DFT results

We ran MACE-MPA-0 (machine-learned potential) on MnS (space group Fm-3m) (at 2 GPa) and found that its atomic volume is 16 A^3/atom. In experiments on MnS (F-43m) at ambient pressure, the volume is 21.95 Å³/atom (diffraction).
We ran GGA-PBEsol on PtCo2Si6 (space group Immm) and found that its electronic density of states near the Fermi level (within about 0.2 eV) is 0.298 states/eV per atom.
We ran r2SCAN meta-GGA on tungsten carbide (space group P6$_3$mc) (-1% biaxial strain parallel to (0001)) and found that its atomic volume is 13 A^3/atom. Experiment gives unstrained WC (P-6m2) a volume of 10.38 Å³/atom (diffraction).
We ran GGA-PBEsol on SrSc$_2$NbO$_6$ (space group R32) and found that its density of states at the Fermi energy is 0.576 states/eV per atom.
When iron monosilicide (space group Pm-3m) is calculated with GGA-PBE (remark: doubtful), the electronic density of states near the Fermi level (within about 0.2 eV) is 0.190 states/eV per atom and the average v$_F$ is 2.380 10⁵ m/s.
When manganese phosphide (space group P6$_3$/mmc) is calculated with AM05 (remark: doubtful: it relaxed to a cell whose proportions differ from the given one's by over 8%), the atomic volume is 12 A^3/atom. When MnP (Pnma) is measured, the volume is 12.34 Å³/atom (diffraction).
We ran GGA-PBEsol on Al$_6$InN$_7$ (space group R-3m) (at 6 GPa) and found that its hole eff. mass (directional harmonic avg.) is 0.702 m0.
When magnesium antimonide (space group P-3m1) is calculated with PET-OMAD-S (machine-learned potential), the G$_H$ is 19.24 GPa, the Hill Young's modulus E$_H$ is 50.55 GPa, the C$_{11}$ is 77.66 GPa, the C$_{12}$ is 40.69 GPa, the C$_{13}$ is 24.44 GPa and the C$_{33}$ is 75.14 GPa. Experimentally, Mg3Sb2 (P-3m1) has a shear modulus of 15.7 GPa (resonant ultrasound spectroscopy) and a Young's modulus of 41 GPa (approximate value).
When a two-dimensional crystal of HfZrS$_2$Se$_2$ (isotropic in-plane strain of +2%) is calculated with LDA (VWN), the calculated bandgap is 0.8 eV.
We ran DFT-LDA on PdNi$_3$SiGe$_3$ (space group Pm) (+3.6% [100] uniaxial strain) and found that its first-shell Ni bond distance (max.) is 2.915 Å and its mean ε$_{trans}$ is -1.437 %.
We ran GGA-PBEsol on ordered Hf$_{0.25}$Zr$_{0.75}$S$_2$ (space group I-42m) (at 0.5 GPa) and found that its conduction-band effective mass is 0.21 m0.
We ran GGA-PBEsol on B2 nitinol (space group Pm-3m) and found that its B$_0$ is 175 GPa. When it is measured, the bulk modulus is 140 GPa (B2).
We ran GGA-PBE on IrO2 (space group P42/mnm) (-1% uniaxial strain along [001]) and found that its electronic density of states near the Fermi level (within about 0.2 eV) is 0.516 states/eV per atom, its energy difference ΔE with respect to the unstrained lattice is 1.600 meV atom⁻¹ and its σ$_{uniaxial}$ (tensile > 0) is -4.557 GPa.
We ran GGA-PBEsol on CdZn$_5$O$_6$ (space group P3m1) (remark: doubtful: it includes the strain energy of another functional's geometry) and found that its formation energy from the elements is -1.4 eV per atom.
We ran GGA-PBE on TaTi5C4Si2 (space group P-3m1) and found that its electronic density of states near the Fermi level (within about 0.4 eV) is 0.301 states/eV per atom.
When LaScO3 (space group P-3m1) is calculated with GGA-PBEsol, the hole eff. mass (directional harmonic avg.) is 3.497 m0.